Calculated properties

revPBE gives A-type cerium sesquioxide a Ce spin moment of 0.83 Bohr magnetons.
r2SCAN+rVV10 predicts that CaC2-type cerium dicarbide has a Ce spin moment of 0.69 Bohr magnetons. In experiments on CeC2 (I4/mmm), the ordered moment is 1.74 μB (tetragonal, for Ce, 4.2 K).
r2SCAN0 predicts that CeCo3B2 [P6/mmm] has a Ce spin moment of 1.07 Bohr magnetons and a Co spin moment of 1.70 Bohr magnetons.
PBE+D3 gives CeNiC2 [Amm2] a Ce spin moment of 0.30 Bohr magnetons. In the lab, it shows an ordered moment of 0.25 μB (orthorhombic CeNiC2 type, for Ce, neutron diffraction).
optB86b-vdW predicts that Ce3Pd3Bi4 [I-43d] has a Ce spin moment of 0.00 Bohr magnetons.
PBEsol predicts that CeIn3 [Pm-3m] has a Ce spin moment of 0.65 Bohr magnetons. In experiments on it, the ordered moment is 0.65 μB (AuCu3 type, for Ce).
revTPSS predicts that cerium tetraboride [P4/mbm] has a Ce spin moment of 0.00 Bohr magnetons.
LDA predicts that CePt2 [Fd-3m] has a Ce spin moment of 0.49 Bohr magnetons.
optB86b-vdW predicts that CeCu2Si2 [I4/mmm] has a Ce spin moment of 0.45 Bohr magnetons. Experiment gives it an ordered moment of 0.1 μB (ThCr2Si2 type, for Ce, A-type, slight Si excess, spin-density wave, approximate).
HSE06+D3 gives CeNi2Al3 [P6/mmm] a Ce spin moment of 0.96 Bohr magnetons.
r2SCAN0 gives filled skutterudite CeOs4P12 a Ce spin moment of 0.93 Bohr magnetons.
r2SCAN+D4 predicts that cubic Laves phase cerium dialuminide has a Ce spin moment of 0.92 Bohr magnetons. As measured, it has an ordered moment of 0.63 μB (for Ce, average ordered moment, modulated structure).
revPBE+D3 gives filled skutterudite CeFe4P12 [Im-3] a Ce spin moment of 0.00 Bohr magnetons.
SCAN predicts that NaCeP2Se6 [P2_1/c] has a Ce spin moment of 1.01 Bohr magnetons.
r²SCAN predicts that CeRhAs [Pnma] has a Ce spin moment of 0.37 Bohr magnetons.
r²SCAN gives CeIr2 [Fd-3m] a Ce spin moment of 0.36 Bohr magnetons.